First-principles data

crystal, space group, system, theory, remark, result, experiment
Fe2O(PO4), P-1, -, r2SCAN+U, the magnetic order is undecided, total magnetic moment per atom 0.5 μ_B/atom, -
CsPb, Pm-3m, -, DFT-PBE, -, total magnetic moment per atom 1.5 μ_B/atom, -
Mn2PtGe, P4/mmm, -, DFT (r2SCAN), -, heat of formation -0.4 eV per atom, -
LiCl·6H2O, C2, -, DFT (r2SCAN), -, crystal density 1.61 g cm⁻³; formation energy with respect to competing phases 32 meV atom⁻¹; cohesive energy per atom 3.52 eV per atom, -
Cs4AgH3, Pm-3m, -, DFT (r2SCAN), -, heat of formation -0.1 eV per atom, -
TlCrI3, C2/c, -, DFT (r2SCAN), -, calculated bandgap energy 0.9 eV, -
lautite (CuAsS), Pnma, -, DFT (r2SCAN), -, heat of formation -0.2 eV per atom, "formation enthalpy -64.11 kJ/mol, or -0.2215 eV/atom (298 K, EMF with Cu+ solid electrolyte)"
LiNi2O4, P4122, -, r2SCAN+U, -, volume 9 A^3/atom, -
Bi2Th5S13, R-3m, -, r2SCAN+rVV10, -, crystal density 5.71 g cm⁻³; formation energy with respect to competing phases 171 meV atom⁻¹; cohesive energy per atom 5.53 eV per atom, -
Nd2ZnGa, Fm-3m, -, DFT (r2SCAN), -, bulk modulus B0 59 GPa, -
AgReO4 (silver perrhenate), Cmcm, -, DFT (r2SCAN), -, crystal density 5.87 g cm⁻³; cohesive energy per atom 5.02 eV per atom, AgReO4 (I41/a): density 7.05 g/cm³ (298 K)
CaSiO2(OH)2, I4cm, -, r2SCAN+rVV10, -, volume 10 A^3/atom, CaSiO2(OH)2 (Fdd2): volume 10.29 Å³/atom (diffraction)
KPrPdO3, C2/m, -, DFT-PBE, 4f moments left out, total magnetic moment per atom 0.0 μ_B/atom, -
K4Li3As7Te7O42, P312, -, r2SCAN+rVV10, -, shear modulus μ 39 GPa; modulus of elasticity in tension 101 GPa, -
hexagonal tungsten carbide, -, spin polarization neglected, DFT (r2SCAN), -, volume 10 A^3/atom, "WC (P-6m2): volume 10.38 Å³/atom (300 K, diffraction)"
TiNiAs, Pnma, -, DFT-PBE, -, total magnetic moment per atom 0.0 μ_B/atom, -
TiV2H6, I4/mmm, -, DFT-PBEsol, -, volume 6 A^3/atom, -
AcCoO3, C2/c, -, r2SCAN+U, -, crystal density 9.23 g cm⁻³, -
BaS·2H2O, P4mm, -, hybrid DFT (HSE06), -, calculated minimum direct energy gap 4.78 eV, -
Cr2TaO6, P21, -, r2SCAN+U+rVV10, -, volume 10 A^3/atom, -
LiSiON, Pmn21, -, DFT (r2SCAN), -, crystal density 2.78 g cm⁻³; cohesive energy per atom 5.48 eV per atom, -
Na4SI2, P-3m1, -, HSEsol, -, volume 33 A^3/atom, -
Mg3Pt4Zn, P4/mmm, -, DFT-PBEsol, -, total magnetic moment per atom 0.0 μ_B/atom, -
Sr3Ge2O4Te3, R3m, -, r2SCAN+rVV10, -, crystal density 5.15 g cm⁻³; formation energy with respect to competing phases -13 meV atom⁻¹; cohesive energy per atom 4.75 eV per atom, -